First-principles data

CdHgS2 (Pmn21), (100) surface, 4.2 Å film by DFT (PBEsol) => E_vac − E_CBM 4.02 eV
GaScN2 (No. 156), (11-20) surface, thickness t = 8.5 Å by DFT (PBE) => E_surf 1.30 J/m2
Ga2AlIn3N6 (No. 8) by PBEsol+D3 => average volume per atom 13.2 Å³/atom
sulvanite-type copper niobium selenide, As dopant on a Se site, site fraction 1/16 by DFT (PBE) => substitutional energy 1.58 eV
SrSnO3 (strontium stannate) (No. 148), vanadium dopant on a Sn site, site fraction 1/6 by AM05 => calculated largest energy gap near the Fermi level 1.997 eV, calculated HOMO-LUMO energy gap ΔE_HL 0.113 eV; vs experiment: undoped SrSnO3 (orthorhombic perovskite, Pnma): band gap = 4.27 eV (indirect)
SiGe3O8 (No. 71) by rigid-ion Morse (force field) => average volume per atom 9.1 Å³/atom
InSc4N5 (No. 12), (100) surface, thickness t = 9.2 Å by DFT (PBEsol) => electron work function 3.52 eV
gamma-Zn11Co2, Ni dopant on a Zn site (site 1 of 3), site fraction 1/22 by DFT (PBEsol) => total spin moment per cell 0.995 μB, maximum atom-resolved spin moment 0.266 μB
Mg8TeS3Se4 (No. 166) by hybrid DFT (HSE06) (remark: doubtful: it includes the strain energy of another functional's geometry) => Mg2SSe–Mg2TeSe mixing energy (R-3m endmembers as reference) 31.02 meV/atom
Ga2In2S3Te (No. 8) by DFT (LDA) (remark: doubtful: it includes the strain energy of another functional's geometry) => formation energy -0.55 eV atom⁻¹
hexagonal cadmium telluride, (11-20) surface, thickness t = 11.7 Å by PBE+D3 (remark: doubtful: it includes the strain energy of another functional's geometry) => E_surf 0.30 J/m2
Sc4YN5 (No. 12), C dopant on a N site (next to 6 Sc), site fraction 1/15 by AM05 => calculated HOMO-LUMO energy gap ΔE_HL 0.000 eV
B2 cobalt aluminide (No. 221), Ru dopant on a Co site, Ru doping level: 25% by rev-vdW-DF2 (remark: doubtful: the average over energy may be far from the value at the Fermi level itself, and can even change the other way) => density of states within about 0.4 eV of the Fermi energy 0.361 states/eV per atom
FeMn3NbTi (No. 36) by DFT (PBEsol) => density of states within about 0.4 eV of the Fermi energy 1.357 states/eV per atom
AlAg (No. 166), (11-20) surface, thickness t = 4.4 Å by DFT (PBEsol) => electron work function 4.54 eV
GaIn5Se6 (No. 8), free-standing 2D crystal, layer count 2 by PBE+D3(BJ) (remark: doubtful) => E_vac − E_CBM 4.50 eV
Ga2In2AsSb3 (No. 1), neutral Sb vacancy (site 3 of 3), 32-atom simulation cell, with respect to the elemental phases by r2SCAN+D4 (remark: doubtful: it includes the strain energy of another functional's geometry) => formation enthalpy 2.87 eV
YAlO3 (yttrium orthoaluminate) (No. 74), neutral Y vacancy, 40-atom simulation cell, with respect to the elemental phases by DFT (PBEsol) => formation enthalpy 12.83 eV
Al4TaTi (No. 38), (010) surface, thickness t = 3.9 Å by DFT (PBE) => E_surf 1.97 J/m2
In2TeSe (No. 186), free-standing 2D crystal, layer count 2 by rev-vdW-DF2 (remark: doubtful) => VBM depth below vacuum 5.29 eV
GaInN2 (No. 31) by HSE06@PBE => calculated E_g 1.61 eV; vs experiment: In0.5Ga0.5N (alloy, wurtzite, P63mc): band gap = 1.75 eV (film, 295 K, optical absorption)
alpha-germanium monoselenide (No. 62), free-standing 2D crystal, layer count 3 by DFT (LDA) => E_vac − E_CBM 3.91 eV; vs experiment: GeSe (Pnma): electron affinity = 4.27 eV (ionisation energy less the band gap)
Ga2PtLi (No. 225), Mg dopant on a Ga site, site fraction 1/16 by DFT (PBEsol) => unit cell dimension a 6.114 Å, mean dopant-site bond length (CN = 8) 2.702 Å, volumetric strain based on volume per atom 0.751 %
ReMo2WS8 (No. 6) by PBE+D3(BJ) => average volume per atom 17.0 Å³/atom
ZrSnS2Se2 (P3m1), Nb substituting for Sn, 1 in 4 by PBE+D3(BJ) => unit cell dimension a 3.714 Å, lattice parameter c 11.74 Å, mean dopant-site bond length (CN = 6) 2.553 Å, volumetric strain based on volume per atom -0.250 %
Sn3HfO8 (No. 10), neutral O vacancy (site 2 of 4), calculated in a cell of 24 atoms by DFT (PBE) => calculated largest energy gap near the Fermi level 0.862 eV, calculated HOMO-LUMO energy gap ΔE_HL 0.862 eV
tetragonal BaFe2As2 (I4/mmm), (101) surface, 11.2 Å film by DFT (PBEsol) (remark: doubtful) => E_surf 1.40 J/m2
TaSe2 (tantalum diselenide) (No. 194), free-standing 2D crystal, layer count 2 by optB86b-vdW => calculated E_g 0.00 eV; vs experiment: bulk TaSe2 (P63/mmc): band gap = 0 eV (a metal, no gap)
cubic cobalt monogermanide, (001) surface, thickness t = 6.9 Å by DFT (PBE) (remark: doubtful: it includes the strain energy of another functional's geometry) => E_surf 1.25 J/m2
Ga5Mo2 (No. 127), (100) surface, thickness t = 4.6 Å by DFT (LDA) => density of states within about 0.2 eV of the Fermi energy 0.472 states/eV per atom
rutile GeO2 (P42/mnm), (101) surface, 9.7 Å film by PBE+D3(BJ) (remark: doubtful: it includes the strain energy of another functional's geometry) => E_surf 1.87 J/m2
SnPb4SeTe4 (No. 44), (100) surface, thickness t = 4.6 Å by revPBE => VBM depth below vacuum 4.30 eV